First-principles data

rev-vdW-DF2 gives HfZr2S6 (hafnium zirconium sulfide) [P-31m, No. 162] a VRH shear modulus G of 26.47 GPa, a polycrystalline Young's modulus (Hill) of 64.35 GPa, a C11 of 137.6 GPa, a C12 of 26.66 GPa and a C13 of 8.49 GPa. DFT-HSE06 gives Ca3 O1 Si1 [Pnma, No. 62] (ε = -2.25% along [100], all other strain components zero) a calculated band gap E_g of 0.57 eV. In experiments on unstrained Ca3 O1 Si1 (Pnma), the band gap is 0.87 eV (powder, diffuse reflectance).